Simulation summary

We ran HSE06 on MgGa2GeN4 (space group I-42m) and found that its volume is 11.5 Å³/atom.

When ordered PbZr₀.₄Ti₀.₆O₃ (space group Cmm2, orthorhombic) is calculated with r2SCAN, the volume is 13.6 Å³/atom.

We ran HSE06 on Cu2ZnIn2Se5 (space group Cm) and found that its volume is 24.6 Å³/atom.

When Lu2HgO4 (space group P-3m1) is calculated with r2SCAN, the volume is 15.0 Å³/atom.

When Cr2B3 (Cmcm) is measured, the volume is 8.10 Å³/atom (diffraction). We ran LDA on chromium boride (Cr₂B₃) (space group Cmcm, orthorhombic) and found that its volume is 7.5 Å³/atom.

When Ca₂Cu intermetallic (space group Pnma, orthorhombic) is calculated with optB86b-vdW, the volume is 29.3 Å³/atom.

When LiTaO3 (R3c) is measured, the volume is 10.57 Å³/atom (293 K, diffraction). We ran r²SCAN+D4 on ferroelectric LiTaO3 (space group R3c) and found that its volume is 10.4 Å³/atom.

When BaPd₂Al intermetallic (space group Pmmn, orthorhombic) is calculated with r²SCAN+rVV10, the volume is 23.5 Å³/atom.

We ran r²SCAN+rVV10 on calcium cadmium zinc selenide (CaCd₂ZnSe₄) (space group I4̄, tetragonal) and found that its volume is 28.2 Å³/atom.

We ran r2SCAN on CuAl₅ intermetallic (space group P4/mmm, tetragonal) and found that its volume is 15.0 Å³/atom.

When rhombohedral SmOF is calculated with r2SCAN, the volume is 14.2 Å³/atom.

When cubic double perovskite Sr₂AlSbO₆ is calculated with r2SCAN, the volume is 11.7 Å³/atom.

When thallium lanthanum iodide (TlLaI) (space group P4/nmm, tetragonal) is calculated with HSE06+D3, the volume is 30.6 Å³/atom.

When V4GaGeC2 (space group P-6m2) is calculated with r2SCAN, the volume is 11.8 Å³/atom.

We ran r²SCAN+rVV10 on InAsO₃ (space group Pnma, orthorhombic) and found that its volume is 12.4 Å³/atom.

When Ba2InO4 (space group I4/mmm) is calculated with r²SCAN+rVV10, the volume is 16.7 Å³/atom.

Measurements on LiBeP (P4/nmm) find a volume of 13.15 Å³/atom (diffraction). When lithium beryllium phosphide (LiBeP) (space group P4/nmm, tetragonal) is calculated with HSE06, the volume is 12.9 Å³/atom.

We ran r2SCAN on KNd2NbO6 (space group C2/m) and found that its volume is 15.2 Å³/atom.

When ZnAlON (space group Pca2₁, orthorhombic) is calculated with r²SCAN+rVV10, the volume is 10.9 Å³/atom.

We ran r²SCAN+D4 on SiAs₄Te₇ (space group P3̄m1, trigonal) and found that its volume is 27.5 Å³/atom.

We ran r²SCAN+rVV10 on bismuth cadmium selenide (Bi₄CdSe₇) (space group C2/m, monoclinic) and found that its volume is 28.0 Å³/atom.

When AsTeSe₃ (space group P2₁/m, monoclinic) is calculated with r²SCAN+rVV10, the volume is 26.3 Å³/atom.

When strontium hafnium selenide (Sr₆HfSe₈) (space group Fm3̄m, cubic) is calculated with r2SCAN, the volume is 31.6 Å³/atom.

We ran PBEsol on InGeTe₃ (space group R3̄, rhombohedral) and found that its volume is 30.9 Å³/atom.